Calculated properties

According to GGA-PBEsol, AlGeSiO6 (space group P2, monoclinic) has a density of states within about 0.2 eV of the Fermi energy of 0.764 states/eV per atom.
At the DFT-LDA level, WPI (space group P-6m2, hexagonal) shows a cell volume per atom of 19.3 Å³/atom.
At the GGA-PBEsol level, ZrCo6Ge3Si3 (space group P-6m2, hexagonal) (+2% biaxial strain in the (0001) plane) (remark: doubtful: the average over energy may be far from the value at the Fermi level itself, and can even change the other way) shows a density of states within about 0.4 eV of the Fermi energy of 0.692 states/eV per atom.
According to PBE0@PBE, Y2AlBN4 (space group Cm, monoclinic) (at 5 GPa) has a theoretical min. direct gap of 4.091 eV.
According to LDA+U, marcasite-type FeSe2 (space group Pnnm) (+1% biaxial strain in the (010) plane) has a theoretical energy gap of 0.91 eV. Experiment gives unstrained FeSe2 (Pnnm) a band gap of 0.9 eV.
At the PET-MAD-S 1.6+D3(BJ) (machine-learned potential) level, Y3In5N8 (space group Cmm2, orthorhombic) shows a softest optical mode frequency at q = 0 (negative if unstable) of 113.0 cm^-1.
At the DFT-LDA level, NbWCN (space group P3m1, trigonal) shows a density of states within about 0.2 eV of the Fermi energy of 0.147 states/eV per atom.
According to GGA-PBE, GaAlO3 (space group R-3, rhombohedral) (+2.4% uniaxial strain along [0001], other dimensions held) has an effective mass of electrons of 0.30 m₀.
At the PBE+U level, Ag2ZnCrF7 (space group Imma, orthorhombic) shows a magnetic moment of 0.27 μB/atom.
According to GGA-PBE, Tm2MnC2 (space group P4/mbm) has a cell volume per atom of 13.8 Å³/atom.
According to r2SCAN meta-GGA, Ni4TiSnO8 (space group F-43m) (remark: not the ground state) has a cell volume per atom of 10.7 Å³/atom.
At the GGA-PBE level, α-LiAlO2 (space group R-3m, rhombohedral) (+2.4% biaxial strain in the (0001) plane) shows a theoretical energy gap of 5.50 eV.
At the PET-MAD-S 1.6 (machine-learned potential) level, Sn2Bi2Te5 (space group Cm) shows a G_H of 13.70 GPa, a VRH-averaged elastic modulus E of 35.44 GPa, a Hill-averaged Poisson ratio of 0.294, an isotropic aggregate V_P of 2.639 km/s, a transverse acoustic velocity v_T in polycrystalline form of 1.427 km/s and a Debye characteristic temperature from elastic data of 144.3 K.
At the GGA-PBE level, Sr2HfRuO6 (space group P4/mmm) (-1.6% biaxial strain in the (100) plane) shows a unit-cell parameter c of 3.992 Å, a crystallographic density D_x of 7.024 g/cc, a mean nearest-neighbour distance of 2.156 Å, a minimum first-shell distance around Sr of 2.815 Å, a maximum first-shell Sr–neighbour separation r_max of 2.896 Å and a perpendicular strain ε_⊥ along the (100) normal of 1.237 %.
At the RPBE level, Ga3BAs4 (space group P-43m, cubic) shows a G_H of 48.12 GPa, a VRH-averaged elastic modulus E of 116.5 GPa, a single-crystal elastic constant C11 of 115.1 GPa, a single-crystal elastic constant C12 of 42.84 GPa and a single-crystal elastic constant C44 of 58.30 GPa.
According to SCAN, α-GeTe (space group R3m) (+1.5% uniaxial strain along [11-20], other dimensions held) has a theoretical energy gap of 0.35 eV. Measurements on unstrained GeTe (R3m) find an optical gap of 0.5 eV.
At the GGA-PBE level, Sr2CaZr3O9 (space group P4/mmm, tetragonal) (at 4.5 GPa) (remark: doubtful) shows a direction-averaged hole mass m_h (harmonic mean) of 1.247 m₀.
According to GFN1-xTB (tight binding), In3Al2P5 (space group R3m) (+2.4% uniaxial strain along [0001], other dimensions held) has a total energy per atom referenced to zero strain of 5.327 meV per atom and a uniaxial stress (tension positive) of 2.858 GPa.
At the revPBE level, hexagonal-diamond Ge (space group P63/mmc) (+0.5% uniaxial strain along [11-20]) shows a cell volume per atom of 24.7 Å³/atom. Experimentally, unstrained Ge (Fd-3m) has a volume of 22.63 Å³/atom (diffraction).
At the PBE+D3(BJ) level, monoclinic InSe (space group C2/m) (+1.5% uniaxial strain along [010]) shows a lattice parameter a of 11.88 Å, a unit cell dimension b of 4.202 Å, a unit-cell parameter c of 4.446 Å, a crystallographic density D_x of 6.194 g/cc, a mean nearest-neighbour distance of 2.685 Å and a minimum first-shell distance around Se of 2.685 Å. In the lab, unstrained InSe (phase not stated) shows a density of 5.55 g/cm³.
According to PET-OMAD-S (machine-learned potential), alpha-CsPbCl3 has an isotropic aggregate V_P of 3.032 km/s, a transverse acoustic velocity v_T in polycrystalline form of 1.538 km/s and a Debye characteristic temperature from elastic data of 156.2 K. Experiment gives CsPbCl3 (Pm-3m) a longitudinal speed of sound of 2.594 km/s (cubic perovskite, single crystal, 323 K, isotropic Hill average from single-crystal elastic constants, ultrasonic pulse), a transverse speed of sound of 1.166 km/s (cubic perovskite, single crystal, 323 K, isotropic Hill average from single-crystal elastic constants, ultrasonic pulse) and a Debye temperature of 119 K (cubic perovskite, 323 K, from elastic constants, from Hill average velocities, pulse ultrasonic elastic constants).
At the PET-MAD-S 1.6 (machine-learned potential) level, Ga2BP3 (space group Imm2, orthorhombic) (at 20 GPa) shows a cell volume per atom of 14.7 Å³/atom.
According to SCAN, Ga6NP3Sb2 (space group P3m1, trigonal) (on the lattice of Al6NP3Sb2) (remark: doubtful) has a density of states within about 0.4 eV of the Fermi energy of 0.070 states/eV per atom.
According to r2SCAN meta-GGA, ordered Ge0.0625Si0.9375 (space group Amm2, orthorhombic) has a theoretical energy gap of 0.76 eV.
According to GGA-PBEsol, CoGa3 (space group P42/mnm, tetragonal) (-1% uniaxial strain along [001]) has a lattice parameter a of 6.184 Å, a unit-cell parameter c of 6.289 Å, a crystallographic density D_x of 7.404 g/cc, a mean nearest-neighbour distance of 2.340 Å, a minimum first-shell distance around Ga of 2.339 Å and a maximum first-shell Ga–neighbour separation r_max of 2.843 Å. Experimentally, unstrained CoGa3 (CoGa3 type, tP16, P42/mnm) has a = 6.26, c = 6.48 Å.
At the PET-OMat-S (machine-learned potential) level, CsCl-type YAg shows a cell volume per atom of 24.2 Å³/atom. Experiment gives it a volume of 23.70 Å³/atom (diffraction).
According to r2SCAN meta-GGA, MnPt2Co (space group P3m1, trigonal) (remark: not the ground state; doubtful: it includes the strain energy of another functional's geometry) has a formation energy of -0.15 eV atom⁻¹.
At the GGA-PBEsol level, Al3S4 (space group Fd-3m) (remark: without LO-TO splitting) shows a highest phonon wavenumber at q = 0 (without LO–TO splitting) of 397 cm^-1.
At the GGA-PBEsol level, Zn5HgSTe5 (space group Cm, monoclinic) shows a direction-averaged hole mass m_h (harmonic mean) of 0.171 m₀.
At the rev-vdW-DF2 level, Sr2Bi2Se5 (space group P-3m1) shows a formation energy of -1.14 eV atom⁻¹.
At the r2SCAN+rVV10 level, LaCu (space group Pm-3m, cubic) shows a cell volume per atom of 23.9 Å³/atom.
At the PBE+D3(BJ) level, MoVS2Se2 (space group P3m1) (-2.4% biaxial strain in the (0001) plane) shows a largest local spin magnetic moment μ_spin of 0.670 μB, a total energy per atom referenced to zero strain of 15.58 meV per atom and a direction-averaged in-plane stress σ_ip (positive for tension) of -5.825 GPa.